DFT-HSE06 predicts that ordered Hf₀.₅Zr₀.₅Mo₂O₈ (C2) has a theoretical direct band gap of 4.415 eV and a median ħω of optical transitions of 8.309 eV. DSH gives Cs₆H₄ClF (C2/m) a theoretical direct band gap of 5.667 eV. rev-vdW-DF2 predicts that ordered In₀.₇₅Ga₀.₂₅Se (R3m) (biaxially strained by -1% in the (0001) plane) has a theoretical direct band gap of 0.300 eV. rev-vdW-DF2 predicts that ordered GaSe₀.₆₂₅S₀.₃₇₅ (P3m1) ((0001)-plane biaxial strain: +2%, cell clamped out of plane) has a theoretical direct band gap of 0.575 eV. WC gives silica (P2₁2₁2₁) a theoretical direct band gap of 5.810 eV. Measurements on SiO2 (P42/mnm) find an optical gap of 8.75 eV (single crystal, 290 K, optical absorption threshold). DFT-r2SCAN gives Lu₃CuO₆ (P1̄) a theoretical direct band gap of 0.984 eV. HSE06+D3 predicts that O1-NiO2 (P-3m1) has a theoretical direct band gap of 2.841 eV. WC gives CsFeI₃ (P6₃/mmc) (↑↓↑↓ spin stacking of (0001) planes) (remark: doubtful: the gap is so narrow that the bands may be crossed or inverted) a theoretical direct band gap of 0.043 eV. rVV10+U predicts that Ag₂CuPS₄ (I4̄2m) has a theoretical direct band gap of 0.941 eV. DFT-PBEsol gives ordered Cd₂Sn₀.₅Si₀.₅O₄ (P2/m) a theoretical direct band gap of 0.711 eV. DFT-HSE06 predicts that Na₂MgSnCl₆ (R3) has a theoretical direct band gap of 4.557 eV. HSE06+D3(BJ) gives SOI₂ (P2₁/c) (under 1 GPa pressure) a theoretical direct band gap of 1.921 eV. M05-2X gives Pb5HgSSe5 (R3) a theoretical direct band gap of 4.122 eV. DFT-HSE06 predicts that ordered BeSiP₁.₅Sb₀.₅ (C2) has a theoretical direct band gap of 1.466 eV and a hole effective mass (harmonic mean over directions) of 0.271 m_0. AM05 gives K₂H₂Te (C2/c) a theoretical direct band gap of 3.273 eV. vdW-DF predicts that cinnabar (mercury sulfide) has a theoretical direct band gap of 0.731 eV. Measurements on HgS (P3221) find a band gap of 2.1 eV (red HgS). HISS+SOC predicts that ordered CdHf₀.₅Zr₀.₅N₂ (P2/m) (in the unit cell of Mg₂HfZrN₄) has a theoretical direct band gap of 3.791 eV, an isotropic shear modulus μ (Hill approximation) of 135.6 GPa, a Hill Young's modulus EH of 357.8 GPa, a Poisson's ratio from the Hill-averaged bulk and shear moduli of 0.319, an aggregate compressional wave velocity VP of 7.073 km s⁻¹ and a shear sound speed (polycrystalline) of 3.647 km s⁻¹. MVS gives pyrite-type TiO2 (Pa-3) a theoretical direct band gap of 2.164 eV. When TiO2 (anatase, I41/amd) is measured, the smallest direct gap is 3.5 eV. B3LYP predicts that BaHfAsPO₈ (Cm) ((100)-plane biaxial strain: +2.4%, cell clamped out of plane) has a theoretical direct band gap of 6.595 eV. GW (G0W0@r2SCAN) predicts that Ag₆AsPSe₈ (Pm) (remark: doubtful: the cells may differ in a second way, such as a distortion that only some of them made, so their differences needn't come from the stated change) has a theoretical direct band gap of 1.137 eV. DFT-HSE06 gives LiAgC₂N₂ (R3̄m) a theoretical direct band gap of 3.200 eV and a median ħω of optical transitions of 8.313 eV. GW (G0W0@r2SCAN) gives Pb4CdTe5 (P-6m2) a theoretical direct band gap of 1.195 eV. HSEsol predicts that 2H-copper aluminum oxide (biaxially strained by +0.5% in the (101̄0) plane) has a theoretical direct band gap of 3.905 eV. DD-r2SCANH+SOC gives C5Cl3BrOS (P21/c) a theoretical direct band gap of 5.474 eV. DFT-HSE06 predicts that Cs3Nb2S11 (C2/c) has a theoretical direct band gap of 2.425 eV. PBEsol+SOC gives CaUO4 (R-3m) a theoretical direct band gap of 2.204 eV. DFT-r2SCAN predicts that ordered Cd₀.₇₅Zn₀.₂₅S₀.₅Te₀.₅ (Pmm2) has a theoretical direct band gap of 0.978 eV. M06-HF predicts that hafnium ditelluride (I4̄2d) (in the unit cell of GeTe₂) has a theoretical direct band gap of 5.828 eV. HISS gives C₃H₃N₇S₃ (P1̄) (under 1.5 GPa pressure) a theoretical direct band gap of 1.851 eV. PBE0@PBE predicts that indium fluoride (R3̄c) (biaxially strained by -0.75% in the (0001) plane) has a theoretical direct band gap of 7.156 eV. Measurements on unstrained InF3 (R-3c) find a band gap of 8.2 eV. HISS gives C₂₀H₂₀S₂ (P1̄) (under 2 GPa pressure) a theoretical direct band gap of 3.435 eV. AM05 gives MgZn₅S₆ (C222) (-3% axial strain in the [001] direction) a theoretical direct band gap of 2.449 eV.